{"formula": "Ta₂TiSiC₄", "sg": "P3m1", "xc": "SCAN", "DOS within ~0.2 eV of E_F [states/eV per atom]": 0.454}
{"formula": "PtAg₄In", "sg": "P6̄m2", "xc": "DFT (PBEsol)", "calculated E_g [eV]": 0.0}
{"formula": "VMo₅Sn₂", "sg": "P4̄m2", "xc": "r2SCAN meta-GGA", "density [g/cm^3]": 9.780, "⟨d_NN⟩ [angstrom]": 2.603, "cell parameter a [angstrom]": 5.088, "unit-cell edge length c [angstrom]": 5.037, "mean distance between the tin site and the 12 closest atoms [angstrom]": 2.835}
{"formula": "Ti₃MoC₄", "sg": "R3̄m", "xc": "HSE06 hybrid DFT", "DOS within ~0.2 eV of E_F [states/eV per atom]": 0.185}
{"formula": "Cs₂CeI₆", "sg": "Fm3̄m", "xc": "PET-OMat-S (machine-learned potential)", "formation energy from the elements [eV/atom]": -1.5}
{"formula": "C₂₀H₈S₂", "sg": "P2₁/c", "case": "at 3 GPa", "xc": "r2SCAN+D3(BJ)", "cell length b [angstrom]": 3.682, "unit-cell edge length c [angstrom]": 17.57, "density [g/cm^3]": 1.887, "⟨d_NN⟩ [angstrom]": 1.247, "shortest H–X distance (X in the first shell) [angstrom]": 1.077, "first-shell H bond distance (max.) [angstrom]": 1.083, "lab value": "C20H8S2 (P21/c): a = 9.659, b = 4.373 Å (single crystal, 173 K, single-crystal X-ray diffraction, on the paper's own axes)"}
{"formula": "L10 NiFe", "case": "+2.25% uniaxial strain parallel to [110]", "xc": "DFT (PBEsol)", "magnetic moment [μB/atom]": 1.6, "lab value": "unstrained Fe0.5Ni0.5 (alloy, Fm-3m): saturation moment per atom 1.65 μB (magnetisation)"}
{"formula": "Nb₂AuC", "sg": "P6₃/mmc", "case": "biaxial ε_∥ = +2%, (112̄0) plane", "xc": "MACE-MPA-0 (machine-learned potential)", "E(ε) − E(0) [meV atom⁻¹]": 9.331, "direction-averaged in-plane stress σ_ip (positive for tension) [GPa]": 4.801}
{"formula": "Ba2Cu4Sn2SeS5Te2", "sg": "P1", "xc": "DFT (PBEsol)", "formation energy from the elements [eV/atom]": -0.7}
{"formula": "CsRbMgFeH₆", "sg": "P3m1", "xc": "PET-OMat-S (machine-learned potential)", "elastic modulus C44 [GPa]": 4.28, "Poisson's ratio (Hill)": 0.276, "speed of sound (longitudinal, polycrystalline) [km s⁻¹]": 3.360, "polycrystalline transverse sound velocity [km s⁻¹]": 1.869, "Debye temperature from elastic constants [K]": 244.3}
{"formula": "C₅H₅BrNO₄Re", "sg": "P1̄", "case": "at 1 GPa", "xc": "rVV10", "mean atomic volume [Å³/atom]": 12, "lab value": "C5H5BrNO4Re (P-1) at ambient pressure: volume 12.58 Å³/atom (293 K, diffraction)"}
{"formula": "C₆ClI₂N₃O₆", "sg": "C2", "xc": "rVV10", "calculated direct band gap [eV]": 1.896}
{"formula": "Fe₅PtPdNi₃", "sg": "P4mm", "xc": "N12", "calculated E_g [eV]": 0.0}
{"formula": "Rb₂TeCl₄Br₂", "sg": "I4/mmm", "xc": "r2SCAN meta-GGA", "formation energy from the elements [eV/atom]": -1.4}
{"formula": "BaCu₂O₂", "sg": "I4₁/amd", "case": "ε = +3% along [001], all other strain components zero", "xc": "HSE06 hybrid DFT", "⟨d_NN⟩ [angstrom]": 2.026, "shortest Cu–X distance (X in the first shell) [angstrom]": 1.852, "first-shell Cu bond distance (max.) [angstrom]": 1.852}
{"formula": "CsTlCd₂Sb₂", "sg": "P3̄m1", "xc": "MACE-MPA-0 (machine-learned potential)", "softest optical mode frequency at q = 0 (negative if unstable) [cm-1]": 36.02}